AM05 run on Zn2Cd3S4Te in No. 119 (remark: doubtful: the pseudopotential, basis or grid may have caused an error) finished: volume per atom = 24.9 Å³/atom
r2SCAN meta-GGA run on MgCd2Te3 (magnesium cadmium telluride) in No. 119 finished: volume per atom = 34.7 Å³/atom
PET-OMAD-S+D3(BJ) (machine-learned potential) run on MoSTe in No. 160 finished: volume per atom = 19.2 Å³/atom
DFT (PBEsol) run on Ti-Ni-Ga compound TiNiGa in No. 189 finished: volume per atom = 13.4 Å³/atom [measured: volume 14.08 Å³/atom (diffraction)]
SevenNet-l3i5 (machine-learned potential) run on K3TlCl4 (potassium thallium chloride) in No. 221 finished: volume per atom = 33.4 Å³/atom
MACE-MPA-0 (machine-learned potential) run on Ca6SnGeO2 in No. 225 finished: volume per atom = 22.5 Å³/atom
SevenNet-l3i5+D3(BJ) (machine-learned potential) run on Sb2Se2Te in No. 160 finished: volume per atom = 27.7 Å³/atom [measured: volume 28.79 Å³/atom (diffraction)]
DFT (PBEsol) run on CaAgP (calcium silver phosphide) in No. 189 finished: volume per atom = 19.1 Å³/atom [measured: volume 19.93 Å³/atom (diffraction)]
PET-MAD-S 1.6+D3(BJ) (machine-learned potential) run on GaB3N3As in No. 8 finished: volume per atom = 12.2 Å³/atom
PET-OMAD-S (machine-learned potential) run on Co-Ni-Al compound CoNi2Al3 in No. 123 finished: volume per atom = 11.6 Å³/atom
DFT-LDA run on Sn2Ge2AsS2Cl in No. 6 finished: volume per atom = 22.2 Å³/atom
DFT (PBE) run on TiMoN2 (titanium molybdenum nitride) in No. 164 finished: volume per atom = 9.9 Å³/atom